r²SCAN gives Y$_{2}$Ni$_{2}$Zn [Immm, #71] a G of 34.4 GPa, a Young's modulus (Y) of 92.0 GPa, a Poisson's ratio ν of 0.34, a mass density of 6.55 g/cm3, a B of 93.1 GPa and a universal anisotropy of 0.50.
r²SCAN gives stannous tungstate (SnWO$_{4}$) [P2$_{1}$3, #198] a G of 17.3 GPa, a Young's modulus (Y) of 39.9 GPa, a Poisson's ratio ν of 0.16, a mass density of 6.10 g/cm3, a B of 19.3 GPa and a universal anisotropy of 0.00. In experiments on SnWO4 (P213), the bulk modulus is 22.9 GPa (powder, synchrotron XRD in a diamond-anvil cell).
r²SCAN predicts that La$_{6}$RhZn$_{5}$ [Immm, #71] has a G of 21.2 GPa, a Young's modulus (Y) of 56.4 GPa, a Poisson's ratio ν of 0.33, a mass density of 6.78 g/cm3, a B of 54.6 GPa and a universal anisotropy of 0.30.
r²SCAN predicts that Sr2GdNbO6 [P21/c] has a G of 72.8 GPa, a Young's modulus (Y) of 187 GPa, a Poisson's ratio ν of 0.28, a mass density of 6.04 g/cm3, a B of 144 GPa and a universal anisotropy of 0.15.
r²SCAN predicts that Zr5GeSb3 [P63/mcm] has a G of 70.4 GPa, a Young's modulus (Y) of 177 GPa, a Poisson's ratio ν of 0.26, a mass density of 7.78 g/cm3, a B of 121 GPa and a universal anisotropy of 0.03.
r²SCAN predicts that Y2Fe2C3 [C2/m] has a G of 66.2 GPa, a Young's modulus (Y) of 170 GPa, a Poisson's ratio ν of 0.29, a mass density of 5.86 g/cm3, a B of 129 GPa and a universal anisotropy of 0.94.
r²SCAN predicts that Mg$_{2}$GaO$_{2}$(BO$_{3}$) [Pbam, #55] has a G of 90.3 GPa, a Young's modulus (Y) of 231 GPa, a Poisson's ratio ν of 0.28, a mass density of 4.14 g/cm3, a B of 173 GPa and a universal anisotropy of 1.1.
r2SCAN+rVV10 predicts that C8H14INO2Si [P21] has a G of 5.3 GPa, a Young's modulus (Y) of 13.7 GPa, a Poisson's ratio ν of 0.28, a mass density of 1.88 g/cm3, a B of 10.2 GPa and a universal anisotropy of 0.72.
r2SCAN+rVV10 gives C$_{12}$H$_{18}$MoN$_{6}$O$_{3}$ [R$\bar{3}$, #148] a G of 7.0 GPa, a Young's modulus (Y) of 18.4 GPa, a Poisson's ratio ν of 0.32, a mass density of 1.85 g/cm3, a B of 15.1 GPa and a universal anisotropy of 2.7.
r2SCAN+rVV10 gives Ba2ZnSb2 [Ibam] a G of 19.8 GPa, a Young's modulus (Y) of 50.2 GPa, a Poisson's ratio ν of 0.27, a mass density of 5.46 g/cm3, a B of 36.5 GPa and a universal anisotropy of 0.64.
r²SCAN predicts that Cu$_{4}$O(PO$_{4}$)$_{2}$ [P$\bar{1}$, #2] has a G of 41.9 GPa, a Young's modulus (Y) of 108 GPa, a Poisson's ratio ν of 0.29, a mass density of 4.51 g/cm3, a B of 70.3 GPa and a universal anisotropy of 1.9.
r2SCAN+U gives Rb$_{3}$MnO$_{3}$ [P2$_{1}$/c, #14] a G of 16.4 GPa, a Young's modulus (Y) of 43.0 GPa, a Poisson's ratio ν of 0.31, a mass density of 4.19 g/cm3, a B of 38.2 GPa and a universal anisotropy of 0.58.
r²SCAN gives Cu$_{2}$UO$_{2}$(PO$_{4}$)$_{2}$ [C2/m, #12] a G of 35.4 GPa, a Young's modulus (Y) of 93.6 GPa, a Poisson's ratio ν of 0.32, a mass density of 4.97 g/cm3, a B of 71.8 GPa and a universal anisotropy of 2.5.
r²SCAN predicts that MgPt$_{2}$B [P6$_{2}$22, #180] has a G of 22.6 GPa, a Young's modulus (Y) of 64.9 GPa, a Poisson's ratio ν of 0.43, a mass density of 11.9 g/cm3, a B of 163 GPa and a universal anisotropy of 0.20.
r²SCAN gives Sc2CrIr5B2 [P4/mbm] a G of 115 GPa, a Young's modulus (Y) of 298 GPa, a Poisson's ratio ν of 0.30, a mass density of 13.9 g/cm3, a B of 245 GPa and a universal anisotropy of 0.14.
r²SCAN gives Ba$_{2}$YIrO$_{6}$ [Fm$\bar{3}$m, #225] a G of 77.4 GPa, a Young's modulus (Y) of 199 GPa, a Poisson's ratio ν of 0.28, a mass density of 7.42 g/cm3, a B of 153 GPa and a universal anisotropy of 0.41.